Simulation summary

Ni<sub>8</sub>Al(001) surface [I4/mmm] (film thickness 3.5 Å) was studied in LDA, where its density of states within about 0.2 eV of the Fermi level equals 1.826 states/eV per atom, its spin polarisation near the Fermi level equals -65.64 % and its largest spin moment on one atom equals 0.500 μB. Within r²SCAN+D3(BJ), substitutional Pb on the Sb site (PbSb) (site 2 of 2) in AuSb<sub>4</sub>Te<sub>7</sub> [P-3m1] (substitution level 1/12) is found to have a density of states within about 0.4 eV of the Fermi level of 0.381 states/eV per atom. Within rev-vdW-DF2, substitutional Li on the Ge site (LiGe) (site 2 of 4) in Sn<sub>3</sub>Ge<sub>4</sub>S<sub>3</sub>Se<sub>4</sub> [Cm] (substitution level 1/12) (remark: doubtful: it includes the strain energy of another functional's geometry) is found to have a substitution energy of -1.44 eV. Substitutional In on the Co site (InCo) in Ba<sub>2</sub>UCoO<sub>6</sub> [Fm-3m] (substitution level 1/4) was studied in GGA-PBEsol, where its lattice constant a equals 8.350 Å, its mean distance from the doped site to its 6 nearest neighbours equals 2.103 Å and its change in volume per atom equals 2.959 %. Within HSE06, substitutional Cd on the Tl site (CdTl) (12-fold site) in AgTl<sub>3</sub>Te<sub>2</sub> [P2<sub>1</sub>/c] (substitution level 1/12) is found to have a substitution energy of 0.86 eV. Substitutional Fe on the Ir site (FeIr) in Mo<sub>2</sub>Ir<sub>3</sub>Rh<sub>3</sub> [P-6m2] (substitution level 1/9) was studied in LDA, where its density of states within about 0.4 eV of the Fermi level equals 0.747 states/eV per atom, its spin polarisation near the Fermi level equals 1.38 %, its net spin moment of the cell equals 0.866 μB and its largest spin moment on one atom equals 1.218 μB. The (001) surface of Pd8GaTe2 [P-1] (12.7 Å film) was studied in r²SCAN, where its mean distance to the nearest neighbour equals 2.604 Å, its distance between the film's outermost nuclei equals 11.72 Å and its shortest distance between two atoms equals 2.546 Å. Within PET-OMAD-S (machine-learned potential), a neutral vacant H site (VH) in ScHCl [R-3m] (24-atom host supercell, chemical potentials taken from the elemental phases) (remark: doubtful: it includes the strain energy of another functional's geometry) is found to have a formation energy of 1.33 eV. In experiments on LiInW2O8 (C2/c), a = 9.581, b = 11.591, c = 4.957 Å (293 K, powder X-ray diffraction, on the paper's own axes). Within HSE06, LiInW<sub>2</sub>O<sub>8</sub> [C2/c] is found to have a lattice constant a of 9.621 Å, a lattice constant b of 11.74 Å and a lattice constant c of 4.937 Å. Within GAM, GaAlP<sub>2</sub>(001) surface [P2<sub>1</sub>/m] (film thickness 6.4 Å) is found to have an electron affinity of 3.12 eV. Substitutional Ti on the vanadium site (Ti<sub>V</sub>) in spinel Mg<sub>2</sub>VO<sub>4</sub> (substitution level 1/4) was studied in HISS, where its net spin moment of the cell equals 3 μB and its largest spin moment on one atom equals 0.814 μB. Within GGA-PBEsol, a neutral Ca vacancy (next to 10 Ag and 8 Zn) in Ca2Ag5Zn5 [Pmmm] (24-atom cell, from the pure elements) is found to have a formation energy of 2.77 eV. Substitutional Ta on the Mo site (TaMo) (site 2 of 2) in K<sub>2</sub>Mo<sub>3</sub>As<sub>3</sub> [P-6m2] (substitution level 1/12) was studied in GGA-PBEsol, where its density of states within about 0.4 eV of the Fermi level equals 0.507 states/eV per atom. The (11-20) surface of RhPt2Zn [R-3m] (9.6 Å film) was studied in r²SCAN+D3(BJ), where its magnetic moment equals 0.36 μB/atom. LiNi<sub>2</sub>IO<sub>6</sub> [R3] was studied in r²SCAN, where its largest spin moment on one atom equals 1.649 μB. Y<sub>2</sub>CoIr<sub>2</sub>Rh [C2/m] was studied in r²SCAN, where its volume equals 17.0 Å³/atom.